Q: What does PET-OMAD-S (machine-learned potential) give for Ga2Al2BAs5 in R3m, no. 160?
A: The volume is 21.0 Å³/atom.

Task: estimate the DFT-PBEsol result for tin zirconium oxide (Sn3ZrO) in Pm-3m, no. 221.
Answer: lowest optical phonon at the zone centre (negative if imaginary) 85.07 cm⁻¹

Task: estimate the r2SCANh result for Pb3STeSe in C2/m, no. 12 ((100) plane strained biaxially by +2.4%, remaining dimensions unchanged).
Answer: theoretical band gap 1.11 eV

Q: What does DFT-PBEsol give for Mo2RuNiSi2 in P-4m2?
A: The volume is 15.0 Å³/atom.

Task: estimate the EV93 result for Y5ScPt3Pd3 intermetallic in Imm2, no. 44.
Answer: density of states within about 0.4 eV of the Fermi level 0.631 states/eV per atom

Q: What does DFT-r2SCAN give for Gd2Ag2In intermetallic in P4/mbm, no. 127?
A: The energy of formation is -0.39 eV/atom.

Q: What does DFT-r2SCAN give for Cs3NbO4 in I-42m?
A: The energy of formation is -2.37 eV/atom.

Task: estimate the DFT-r2SCAN result for B2 VRu.
Answer: lattice constant a 2.986 Å, density 9.479 g/cm³, mean distance to the nearest neighbour 2.586 Å, shortest distance from V to its first shell of neighbours 2.586 Å and longest distance from V to its first shell of neighbours 2.586 Å
Measurements on it find a = 3 Å (diffraction).

Q: What does DFT-PBEsol give for PtPd7 intermetallic in Cmmm, no. 65?
A: The theoretical band gap is 0.00 eV.

Task: estimate the rVV10 result for Al2Te2ClBr in Cm, no. 8.
Answer: hole mass (harmonic mean over directions) 0.519 m_e, shear modulus (Hill average) 7.61 GPa, Young's modulus (Hill average) 19.55 GPa and Poisson's ratio (Hill average) 0.285

Q: What does DFT (LDA) give for tin mercury sulfide (Sn2HgS3) in I4/mmm, no. 139?
A: The density of states within about 0.2 eV of the Fermi level is 0.282 states/eV per atom, the shear modulus (Hill average) is 22.64 GPa, the Young's modulus (Hill average) is 61.28 GPa, the elastic constant C11 is 109.9 GPa, the elastic constant C12 is 65.93 GPa and the elastic constant C13 is 41.41 GPa.

Q: What does PET-MAD-S 1.6 (machine-learned potential) give for InAl3SbAs3 in P3m1 (+1% biaxial strain in the (0001) plane)?
A: The energy relative to the unstrained cell is 2.127 meV/atom and the mean in-plane stress, positive in tension is 1.300 GPa.

Task: estimate the SOGGA result for YTaN2O in Pmc21, no. 26.
Answer: hole mass (harmonic mean over directions) 0.881 m_e

Task: estimate the DFT-r2SCAN result for Cs2NaNF6 in Fm-3m, no. 225 (at a pressure of 3 GPa).
Answer: mean electron mass 1.60 m_e

Q: What does RPA@r2SCAN give for LaYSiN2O2 in P3m1, no. 156?
A: The energy of formation is -2.07 eV/atom.

Q: What does HSE12 give for Ta2Re intermetallic in I4/mmm, no. 139?
A: The elastic Debye temperature is 380.0 K.